Computed values

- Li<sub>9</sub>MoTc<sub>7</sub>O<sub>32</sub> [Amm2]: r2SCAN meta-GGA formation energy -1.85 eV/atom
- CaSnN2 (calcium tin nitride) [R-3m, rhombohedral]: HSE06 hybrid DFT computed smallest direct gap 2.90 eV; vs expt.: band gap 2.3 eV (UV-vis diffuse reflectance)
- KBr<sub>3</sub> (potassium tribromide) [P4/mmm]: r2SCAN meta-GGA formation energy -0.99 eV/atom
- vulcanite copper monotelluride: r2SCAN+rVV10 filled d-band upper edge position -1.67 eV
- Ce<sub>2</sub>Ti<sub>2</sub>Ge<sub>2</sub>N [I4/mmm]: DFT (PBE) maximum local moment m<sub>max</sub> 0.71 μB, saturation magnetic polarisation J<sub>s</sub> 0.00 T, absolute DOS spin polarization at E<sub>F</sub> 0.0 %, FM stabilisation energy against the most favourable competing order -1 meV per magnetic atom
- CuZn2AlSe4 [I-42m]: HSE06 hybrid DFT computed smallest direct gap 2.25 eV
- LaThN<sub>2</sub>I [Cmcm]: r2SCAN meta-GGA atomic volume 24.6 A^3/atom
- Mn<sub>2</sub>Bi<sub>3</sub> [Ibam]: r2SCAN meta-GGA formation energy 0.14 eV/atom
- ordered Sr<sub>0.75</sub>Ca<sub>0.25</sub>F<sub>2</sub> [Pm-3m]: DFT (PBE) magnetic moment 0.00 μB per atom
- Ta<sub>4</sub>Os<sub>7</sub>Si<sub>6</sub> [Im-3m]: DFT (PBE) density ρ 14.63 g/cm³, E<sub>compound</sub> − E<sub>competing</sub> phases 114 meV atom⁻¹, crystal binding energy relative to isolated atoms 7.35 eV/atom, DOS at the Fermi level 0.48 per eV per atom
- K<sub>3</sub>Fe<sub>8</sub>F<sub>24</sub> [Cmmm]: r2SCAN+U+rVV10 atomic volume 14.4 A^3/atom
- SrTi<sub>2</sub>OF<sub>5</sub> [I4mm]: r2SCAN meta-GGA maximum local moment m<sub>max</sub> 0.88 μB, saturation magnetic polarisation J<sub>s</sub> 0.00 T, absolute DOS spin polarization at E<sub>F</sub> 0.0 %, FM stabilisation energy against the most favourable competing order -36.4 meV per magnetic atom
- LiMnH<sub>2</sub>F<sub>6</sub> [P-1]: r2SCAN+rVV10 (remark: the magnetic order is undecided) maximum local moment m<sub>max</sub> 3.18 μB, saturation magnetic polarisation J<sub>s</sub> 0.00 T, FM stabilisation energy against the most favourable competing order -0.3 meV per magnetic atom
- K<sub>4</sub>MgCr<sub>2</sub>F<sub>11</sub> [Pmma]: r2SCAN+U current spin polarization along the optimal direction 0.0 %, maximum altermagnetic splitting ΔE<sub>max</sub> 0.00 eV, mean altermagnetic spin-splitting energy ⟨ΔE⟩ 0.000 eV
- CsFeSiO<sub>4</sub> [Cc]: r2SCAN meta-GGA magnetic moment 0.00 μB per atom
- intermetallic TmNi2Sn [P63/mmc, hexagonal]: r2SCAN meta-GGA atomic volume 16.6 A^3/atom
- CaLuRu2B4 [Pmn21]: r2SCAN meta-GGA magnetic moment 0.00 μB per atom
- MnFeCoNi [F-43m]: r2SCAN meta-GGA density ρ 7.95 g/cm³, E<sub>compound</sub> − E<sub>competing</sub> phases 60 meV atom⁻¹, crystal binding energy relative to isolated atoms 4.51 eV/atom, DOS at the Fermi level 0.55 per eV per atom
- WO<sub>2</sub>Br<sub>2</sub> (tungsten dioxydibromide) [Cc]: vdW-DF3-opt2 computed difference between the minimum direct gap and the fundamental band gap of the freestanding monolayer 0.09 eV, monolayer ionization potential 6.95 eV, vacuum level offset ΔE<sub>vac</sub> between the two sides of an isolated layer 0.00 eV, computed E<sub>g</sub>(monolayer) − E<sub>g</sub>(bulk) -0.03 eV, areal magnetization of an isolated monolayer 0 μB per nm²
- Cs<sub>6</sub>Pd<sub>2</sub>Pt [P-3m1]: DFT (PBE) magnetic moment 0.00 μB per atom
- C<sub>3</sub>H<sub>7</sub>O<sub>3</sub>Br [P1]: r2SCAN+D4 atomic volume 11.1 A^3/atom
- OsSbTe [P21/c]: r2SCAN+rVV10 density ρ 10.94 g/cm³, E<sub>compound</sub> − E<sub>competing</sub> phases -31 meV atom⁻¹, crystal binding energy relative to isolated atoms 4.77 eV/atom; vs expt.: density 10.96 g/cm³ (arsenopyrite type, 298 K, X-ray density)
- CsTlF<sub>3</sub> [R-3]: r2SCAN+rVV10 atomic volume 21.2 A^3/atom
- rutile manganese(II) fluoride [P4<sub>2</sub>/mnm], transition: Néel: r2SCAN+U fit to orders T_N^MF (total-energy mapping) 77 K, Curie–Weiss temperature Θ<sub>CW</sub> from exchange parameters fitted to magnetic orderings -65 K, width of the magnon spectrum from mapping the energies of magnetic orders onto a spin model 9 meV, spin-wave speed c from a spin model fitted to the energies of magnetic orderings 2.6 km/s; vs expt.: Curie-Weiss temperature -82 K (body-centred tetragonal)
- UFeSi<sub>2</sub> [P2<sub>1</sub>/m]: DFT (PBE) magnetic moment 0.43 μB per atom
- MgI<sub>2</sub>O<sub>8</sub> [P2]: HSE06 hybrid DFT computed smallest direct gap 3.07 eV
- AgRhP<sub>2</sub>Se<sub>6</sub> [P-31c], start: r²SCAN: GW (G0W0@r2SCAN) computed band-gap energy 1.39 eV
- perovskite calcium stannate: DD-RSH-CAM with spin-orbit coupling computed minimum direct energy gap less the fundamental gap with the dielectric-dependent range-separated hybrid DD-RSH-CAM 0.00 eV
- Hg<sub>2</sub>CdO<sub>2</sub> [C2/m]: r2SCAN meta-GGA atomic volume 17.2 A^3/atom
- YCo<sub>3</sub>Ni<sub>2</sub> [Cmmm]: r2SCAN meta-GGA density ρ 7.77 g/cm³, E<sub>compound</sub> − E<sub>competing</sub> phases 56 meV atom⁻¹, crystal binding energy relative to isolated atoms 4.74 eV/atom, DOS at the Fermi level 0.78 per eV per atom
- Be<sub>11</sub>B<sub>2</sub>C<sub>5</sub> [P3m1]: r2SCAN+rVV10 density ρ 2.48 g/cm³, E<sub>compound</sub> − E<sub>competing</sub> phases 44 meV atom⁻¹, crystal binding energy relative to isolated atoms 5.44 eV/atom
- Pb<sub>2</sub>GaBr<sub>6</sub>Cl [P1]: r2SCAN+rVV10 density ρ 5.49 g/cm³, E<sub>compound</sub> − E<sub>competing</sub> phases 13 meV atom⁻¹, crystal binding energy relative to isolated atoms 3.01 eV/atom